First-principles data

According to DFT (r2SCAN), Cu2PtSi (Imm2) has a volume per atom of 13 Å3/atom. According to r2SCAN+rVV10, Ba2TeS4 (P21/m) has a volume per atom of 29 Å3/atom. According to DFT (r2SCAN), La2TiRh3P4 (P-4m2) has a volume per atom of 18 Å3/atom. Experimentally, TeOF2 (P21) has a volume of 15.07 Å³/atom (diffraction). At the r2SCAN+rVV10 level, TeOF2 (P21) shows a volume per atom of 15 Å3/atom. According to DFT (r2SCAN), LuUCu4Si4 (P4/mmm) has a volume per atom of 15 Å3/atom. At the r2SCAN+U level, Sr2MnIrO6 (I4/m) shows a volume per atom of 12 Å3/atom. Measurements on C16H18 (C2/c) find a volume of 8.36 Å³/atom (123 K, diffraction). At the r2SCAN+rVV10 level, C16H18 (C2/c) shows a volume per atom of 8 Å3/atom. According to r2SCAN+rVV10, CsNaAl2I8 (P-3) has a volume per atom of 41 Å3/atom. At the r2SCAN+U level, Rb2LaCeO4 (P2/m) shows a volume per atom of 19 Å3/atom. At the DFT (r2SCAN) level, Ba2PN3 (Cmce) shows a volume per atom of 17 Å3/atom. At the r2SCAN+rVV10 level, RuC4O4I2 (C2/c) shows a volume per atom of 22 Å3/atom. At the r2SCAN+rVV10 level, C12H12NaO12Sm (C2221) shows a volume per atom of 10 Å3/atom. According to DFT (r2SCAN), Sr2RuN2 (C2/m) has a volume per atom of 18 Å3/atom. According to r2SCAN+rVV10, RbNaPbCl6 (P312) has a volume per atom of 32 Å3/atom. According to DFT (r2SCAN), YPd2In (P63/mmc) has a volume per atom of 20 Å3/atom. At the r2SCAN+U level, Ca3Mn3(AsO4)4 (P21/c) shows a volume per atom of 14 Å3/atom. At the DFT (r2SCAN) level, Y2In9Sn (P4/mmm) shows a volume per atom of 25 Å3/atom. At the DFT (r2SCAN) level, CaMnB4 (Pbam) shows a volume per atom of 10 Å3/atom. At the r2SCAN+rVV10 level, BaNiSn (C2/m) shows a volume per atom of 27 Å3/atom. At the r2SCAN+rVV10 level, CsYP2S7 (P21/c) shows a volume per atom of 25 Å3/atom. According to DFT (r2SCAN), CaCuP2 (Fmm2) has a volume per atom of 18 Å3/atom. At the DFT (r2SCAN) level, Zr5Al3C (P63/mcm) shows a volume per atom of 19 Å3/atom. At the DFT (r2SCAN) level, CaCuZn3 (Cmcm) shows a volume per atom of 17 Å3/atom. According to DFT (r2SCAN), Y4Ni2AlGe4 (C2/m) has a volume per atom of 19 Å3/atom.